Computed values

## wurtzite SnC (11-20) surface, 5.3 Å film with H-terminated surfaces
PBEsol results
distance between the slab's top and bottom atomic planes, not counting H: 3.537 angstrom
smallest separation between two non-hydrogen atoms: 2.156 angstrom

## SiO2 (space group Pna21), (010) surface, 7.1 Å film
PBE results
electron affinity χ: 4.45 eV
expt.: SiO2 (amorphous): electron affinity = 0.9 eV (300 K, approximate)

## HfZrNb2N4 (space group Pmm2)
rSCAN results
N(E) within ~0.4 eV of EF: 0.358 states/eV per atom

## Rb2SbCl6 (111) surface (space group Fm-3m), film thickness 17.5 Å
r²SCAN results
N(E) within ~0.2 eV of EF: 0.393 states/eV per atom

## PdNiSi2 (001) surface (space group P2_1/m), film thickness 11.7 Å
PBEsol results
γ_surf: 1.94 J m⁻²

## Sn2CGe (space group R3m)
PBE results
ΔHf: 0.64 eV per atom

## CaLaCd2 (space group Fm-3m), neutral Ca-on-La antisite defect (Ca_La), 32-atom host supercell, chemical potentials taken from the elemental phases
PBEsol results
E_form: 0.12 eV

## HfS3, sheet
HSE03 results
electron affinity χ: 4.66 eV

## alpha-Sr2CrO4 (space group I4/mmm)
PBEsol+U results
calculated energy gap: 0.00 eV
expt.: Sr2CrO4 (I4/mmm): band gap = 0.3 eV (film, in-plane optical conductivity)

## HfTiCSi (010) surface (space group Pmc2_1), film thickness 9.6 Å
r²SCAN results
vacuum work function: 4.01 eV

## K3Au3Sb2 (space group R-3m), Ba incorporated on the K sublattice (Ba_K) (14-fold site), substituted fraction x = 1/12
PBE+D3 results
remark: doubtful: it includes the strain energy of another functional's geometry
energy of substitution: -0.69 eV

## B20 CoSi (001) surface (space group P2_13), film thickness 6.6 Å
PBEsol results
average nearest-neighbor distance ⟨dNN⟩: 2.288 angstrom
film thickness (nucleus to nucleus): 5.084 angstrom
minimum distance between any two atoms: 2.268 angstrom